First-principles data

| crystal | symmetry | case | functional | remark | result | observed |
|---|---|---|---|---|---|---|
| NbSe₄Zr | #10 | - | rev-vdW-DF2 | - | calculated band gap 0.00 eV | - |
| CoInRe | #107 | - | MACE-MPA-0 (machine-learned potential) | - | volume 14.9 Å³ per atom | - |
| Mg2HgZnS4 | R3m | R3m order with 40% unlike pairs | PBEsol | - | volume 22.4 Å³ per atom | - |
| MoNbS₄ | #38 | - | r²SCAN+D3(BJ) | - | density of states within about 0.4 eV of the Fermi level 0.367 states/eV per atom | - |
| ordered AlAs₀.₇₅Sb₀.₂₅ | #115 | - | r2SCAN | - | onset of strong absorption (10 per μm) 2.920 eV; reflectance at 589 nm 30.05 %; refractive index at 589 nm 3.426; extinction coefficient at 589 nm 0.055; refractive index at 193 nm 1.213; extinction coefficient at 193 nm 2.597 | - |
| CoNiPt₂Sc₄ | #166 | - | PET-OMat-S (machine-learned potential) | - | lowest optical phonon at the zone centre (negative if imaginary) 63.55 cm⁻¹ | - |
| AgS₂Sb | #166 | - | r2SCAN | - | volume 21.2 Å³ per atom | AgS2Sb (C2/c): volume 23.17 Å³/atom (diffraction) |
| AgCo₂Cu₃ | #123 | - | r²SCAN+rVV10 | - | density of states within about 0.2 eV of the Fermi level 0.455 states/eV per atom; spin polarisation near the Fermi level -43.18 %; largest spin moment on one atom 1.943 μB | - |
| HgPb₄Te₅ | #139 | +1% (001) biaxial strain | r2SCAN | - | strain normal to the (001) plane -0.295 % | - |
| ordered W₀.₇₅Mo₀.₂₅O₃ | #107 | pressurized to 6 GPa | HSE06 | doubtful | mean electron mass 0.27 electron masses | - |
| C₄Cl₆Ge₂O₄Ru | #14 | pressurized to 4 GPa | HSEsol | - | calculated smallest direct gap 4.330 eV | - |
| Al₄Co₂RhRu | #139 | - | BLYP | - | density of states within about 0.2 eV of the Fermi level 0.282 states/eV per atom | - |
| C₁₀H₈N₂O₂Se | #2 | - | r²SCAN+D3(BJ) | - | volume 10.1 Å³ per atom | - |
| Cs₂HfPbSe₄ | #10 | - | PET-OMat-S (machine-learned potential) | - | energy of formation -1.11 eV per atom | - |
| FeIrSi₂Y | #119 | - | r²SCAN+rVV10 | - | volume 15.5 Å³ per atom | - |
| Fe₂Ni₉Sn | #123 | - | r2SCAN | - | energy of formation -0.11 eV per atom | - |
| Ag₂CaSe₄Sn | #121 | - | GW (G0W0@r²SCAN) | - | calculated band gap 1.64 eV | - |
| BiO₂TeY | #11 | - | WC | - | hole mass (harmonic mean over directions) 0.377 m_e | - |
| PrRhSi | P4/nmm | - | PBEsol | - | net moment 0.77 μB per atom | - |
| CaIn2Te4 | I422 | -1.5% biaxial strain in the (001) plane | TASK | - | calculated smallest direct gap 1.596 eV | - |
| Co₄Cr₃Fe | #139 | - | MEAM (force field) | - | shear modulus (Hill average) 49.42 GPa; Young's modulus (Hill average) 137.1 GPa; Poisson's ratio (Hill average) 0.387; longitudinal speed of sound in a polycrystal 5.719 km/s; transverse speed of sound in a polycrystal 2.456 km/s; elastic Debye temperature 367.8 K | - |
| PtIr2NiGe4 | Pm | - | r2SCAN | - | density of states within about 0.2 eV of the Fermi level 0.192 states/eV per atom | - |
| GaNi₄SbSn₂ | #139 | - | PBEsol | without LO-TO splitting | top optical phonon 228 cm⁻¹ | - |
| Al₄NiPt₂Rh | #44 | lattice parameters set to RhNiCu₂Al₄ values | HSE06 | - | density of states within about 0.4 eV of the Fermi level 0.304 states/eV per atom | - |